{"compound": "InB2NAs2", "space_group": "P3m1", "method": "GGA-PBEsol", "cell volume per atom [Å3/atom]": 13.8}
{"compound": "Co₂Ru₄Ni₆Cu₃", "space_group": "C2/m, #12", "system": "uniaxial strain ε = -2.25% along [010]", "method": "N12", "net magnetization [Bohr magnetons per atom]": 0.12}
{"compound": "Sc₂Ni₄SiGeC₂", "space_group": "Amm2, #38", "method": "PET-OMat-S (machine-learned potential)", "cell volume per atom [Å3/atom]": 12.6}
{"compound": "FeRuO4", "space_group": "Imm2", "method": "CHGNet 0.3.0 (machine-learned potential)", "G_VRH [GPa]": 47.53, "isotropic Young's modulus in the Voigt–Reuss–Hill (VRH) scheme [GPa]": 126.6, "Poisson's ratio (Voigt–Reuss–Hill average)": 0.331, "polycrystalline P-wave velocity [km/s]": 5.769, "shear sound speed (polycrystalline) [km/s]": 2.898, "Debye temperature from elastic constants [K]": 437.7}
{"compound": "SnGe₄S₅", "space_group": "C2/m, #12", "method": "GGA-PBEsol", "calculated electronic band gap [eV]": 0.00}
{"compound": "X2-yttrium orthosilicate", "method": "GGA-PBEsol", "electron effective mass m* [m₀]": 0.54}
{"compound": "HfPtSi", "space_group": "P-62m", "system": "on the lattice of TiPtSi", "method": "MGGAC", "calculated electronic band gap [eV]": 0.00}
{"compound": "BaAgP", "space_group": "P6₃/mmc, #194", "method": "HSE", "remark": "doubtful: it includes the strain energy of another functional's geometry", "formation energy [eV/atom]": -0.83}
{"compound": "NaInAsH", "space_group": "P63mc", "method": "r²SCAN", "remark": "without LO-TO splitting", "highest phonon wavenumber at q = 0 (without LO–TO splitting) [cm-1]": 1516}
{"compound": "P4SO6", "space_group": "P21/c", "system": "at 1 GPa", "method": "HSE06+D3(BJ)", "calculated smallest direct gap [eV]": 4.511, "direction-averaged hole mass mh (harmonic mean) [m₀]": 0.806}
{"compound": "Bi₃GaS₃Te₃", "space_group": "Pm, #6", "method": "rev-vdW-DF2", "threshold energy for strong absorption (10 per micrometer) [eV]": 1.410, "power reflection coefficient at 589 nm [%]": 53.24, "real refractive index (589 nm)": 5.124, "extinction coefficient at 589 nm": 2.515, "real refractive index (193 nm)": 1.136, "extinction coefficient at 193 nm": 1.386}
{"compound": "L21 Co₂FeSi", "system": "shear strain of +1.8% between the [001] and [110] directions", "method": "PBEsol+SOC", "maximum spin magnetic moment on a single atom [Bohr magnetons]": 2.667, "maximum absolute site-resolved orbital moment m_orb [Bohr magnetons]": 0.067, "experiment": "unstrained Co2FeSi (L2_1 full Heusler, Fm-3m): ordered moment = 2.6 μB (for Fe, 300 K, XMCD at L2)"}
{"compound": "NaBi₂TaO₆", "space_group": "R3, #146", "system": "50% unlike-species pairs, R3 ordering", "method": "r²SCAN", "cell volume per atom [Å3/atom]": 14.2}
{"compound": "CdMoN₂", "space_group": "P6₃mc, #186", "method": "RPA@r2SCAN", "formation energy [eV/atom]": -0.05}
{"compound": "UCr₂", "space_group": "Imma, #74", "method": "GGA-PBEsol", "density of states N(E) averaged over approximately EF ± 0.2 eV [states/eV per atom]": 1.622}
{"compound": "C₁₄H₄O₁₂", "space_group": "P1̄, #2", "method": "r2SCAN+D3(BJ)", "direction-averaged hole mass mh (harmonic mean) [m₀]": 1.789}